DFT results

## Ba2YCu3O7 [Pmmm]
DFT-r2SCAN results
calculated bandgap energy: 0.0 eV

## ThB12 [Fm-3m, #225]
DFT-r2SCAN results
calculated bandgap energy: 0.0 eV

## CsFe2As2 [I4/mmm]
DFT-r2SCAN results
calculated bandgap energy: 0.3 eV
observed: band gap 0 eV (122-type iron pnictide, metallic, no gap)

## Ca2Ru2O7 [Fd-3m]
DFT-r2SCAN results
calculated bandgap energy: 0.1 eV

## CsAu3Te2 [P63/mmc, #194]
DFT-r2SCAN results
calculated bandgap energy: 1.4 eV

## KMnO2 [Cmcm, #63]
r2SCAN+rVV10 results
calculated bandgap energy: 2.3 eV

## BaNiC2 [I-4m2]
DFT-HSE06 results
calculated bandgap energy: 1.1 eV

## K2MnVO4 [I-4, #82]
DFT-r2SCAN results
calculated bandgap energy: 0.7 eV